Experimentally, SnS (Fm-3m) has a volume of 24.39 Å³/atom (diffraction). We ran RPBE on NaCl-type SnS and found that its atomic volume is 26 Å^3/atom.